DFT results

When HfSi4C5 (R3m) is calculated with PET-MAD-S 1.6 (machine-learned potential) (remark: without LO-TO splitting), the highest zone-center phonon frequency is 897 cm⁻¹. We ran GGA-PBE on CdTe (cadmium telluride) (-0.8% axial strain in the [001] direction) and found that its theoretical band gap is 0.6 eV. Experiment gives unstrained CdTe (F-43m) a band gap of 1.44 eV. We ran PBE+U on ordered Mg1.5Zn0.5SiO4 (Pmc21) (remark: doubtful) and found that its hole mass (harmonic mean over directions) is 3.697 m_e. When ordered W0.5Mo0.5 (Imma) (-2.4% axial strain in the [010] direction) is calculated with EAM (force field), the volume is 16 Å³ per atom. When BaAlGeH (P3m1) is calculated with PET-MAD-S 1.6 (machine-learned potential), the formation energy is -0.6 eV per atom. We ran PBE+D3(BJ) on tetragonal bismuthyl iodide (P4/nmm) (+1.6% biaxial strain in (001), no Poisson relaxation) and found that its lowest optical phonon at the zone centre (negative if imaginary) is 39.02 cm⁻¹, its mean electronic relative permittivity is 7.866 and its long-wavelength refractive index (mean over directions) is 2.805. When ordered Si0.5Ge0.5 (P63mc) (under biaxial strain of -1.5% in the (0001) plane) is calculated with GGA-PBEsol (remark: without LO-TO splitting), the highest zone-center phonon frequency is 498 cm⁻¹. Measurements on Si0.5Ge0.5 (diamond-type random alloy, Fd-3m) find a highest zone-centre phonon of 490 cm⁻¹ (film, 300 K, Raman scattering). When In2GaScN4 (I-4) (+1.6% biaxial strain in the (100) plane) is calculated with GGA-PBEsol, the mean electron effective mass is 0.27 electron masses. When ordered BTa0.5Nb0.5O4 (I-4m2) is calculated with LDA, the static dielectric constant is 15. We ran GGA-PBEsol on CoPtNiAl3 (Amm2) and found that its formation energy is -0.7 eV per atom. We ran LDA on Li2Be2GeS (P4mm) (remark: doubtful; without LO-TO splitting) and found that its highest zone-center phonon frequency is 563 cm⁻¹. We ran GGA-PBEsol on ordered Tl3Si0.5Ge0.5F7 (Cmmm) (under biaxial strain of -1.2% in the (100) plane) (remark: doubtful) and found that its hole mass (harmonic mean over directions) is 1.159 m_e.